Calculated properties

alpha-ThSi2-type CaSi2
functional: LDA
volume: 19.4 Å³/atom
observed: CaSi2 (P-3m1): volume = 22.25 Å³/atom (diffraction)

BiNiF5 (space group C2/c), spins parallel
functional: LDA+U
net magnetization: 0.29 μB per atom

Sn4Pd3NiZr4 (space group Fmm2)
functional: r2SCAN+rVV10
E_f: -0.38 eV per atom

Sn4CdSe5 (space group I4/m), at 4.5 GPa
functional: r2SCAN
volume: 24.7 Å³/atom

NbTi5 (space group Amm2)
functional: r2SCAN
lattice parameter along the a axis: 4.440 angstrom
unit-cell edge length b: 3.252 angstrom
lattice parameter c: 14.50 angstrom
mass density: 5.270 g cm⁻³
average nearest-neighbor distance: 2.802 angstrom

ordered ZnGa0.5In0.5 (space group Pmma), on the lattice of Zn2GaAl
functional: r2SCAN
density of states N(E) averaged over approximately EF ± 0.2 eV: 0.271 states/eV per atom

TaTiO4 (space group C2/m)
functional: r2SCAN
E_f: -3.13 eV per atom

InFe2 (space group P-3m1)
functional: PET-OMat-S (machine-learned potential)
E_f: 0.20 eV per atom

Ta2NiH12 (space group P-1)
functional: PBEsol+DMFT
largest paramagnetic-state d-shell local moment at long times: 0.040 μ_B
largest unscreened (instantaneous) d-shell local moment: 0.842 μ_B
mass enhancement m*/m: 1.048

Fe6CSi2 (space group P-62m), spins ferromagnetic
functional: r2SCAN
net magnetization: 1.41 μB per atom

Ga2InNAs2 (space group Imm2)
functional: MACE-MPA-0 (machine-learned potential)
isotropic shear modulus μ (Hill approximation): 27.92 GPa
VRH Young's modulus: 74.23 GPa
Poisson's ratio (Hill): 0.329
estimated Vickers hardness (empirical correlation): 4.216 GPa
longitudinal wave velocity of the polycrystalline aggregate: 4.422 km/s
polycrystalline shear wave velocity: 2.230 km/s

Al3PtW2 (space group R-3m), on the lattice of Ta2PtAl3
functional: LDA
computed bandgap energy: 0.00 eV

C2H4S2 (space group Pna21)
functional: rVV10
computed smallest direct gap: 1.994 eV

L12 PuPd3 (space group Pm-3m)
functional: LDA
remark: not the ground state
net magnetization: 0.00 μB per atom

Ga2CuHf6 (space group P-62m), at 8 GPa
functional: CHGNet 0.3.0 (machine-learned potential)
volume: 18.3 Å³/atom

elpasolite ScNaCs2Cl6, +1% biaxial strain in the (001) plane
functional: r2SCAN
energy difference ΔE with respect to the unstrained lattice: 0.865 meV atom⁻¹
mean in-plane stress σ∥ (positive = tensile): 0.464 GPa

Ir4MoHf5 (space group P4/mmm)
functional: SevenNet-l3i5 (machine-learned potential)
remark: without LO-TO splitting
highest Γ-point phonon frequency: 178 1/cm

Hf2La2SiO9 (space group C2/m), on the lattice of La2Ti2SiO9
functional: HSE06
computed smallest direct gap: 5.592 eV

HfZrMo4O16 (space group Pm)
functional: CAM-B3LYP
computed bandgap energy: 7.97 eV

ilmenite-type TiNiO3
functional: PBEsol
computed bandgap energy: 0.76 eV

Ru3PuC (space group Pm-3m)
functional: PET-OMat-S (machine-learned potential)
lowest zone-centre optic mode frequency (negative when imaginary): 100.3 1/cm

In3Ir4Fe (space group P4/mmm), -2.4% biaxial strain in the (001) plane
functional: HSE06
net magnetization: 0.58 μB per atom

Ru3SrBa2O9 (space group R-3m)
functional: r2SCAN
E_f: -2.04 eV per atom

Ni6Ti4ScMg (space group I4/mmm), -1.6% uniaxial strain along [110]
functional: r2SCAN
volume: 13.9 Å³/atom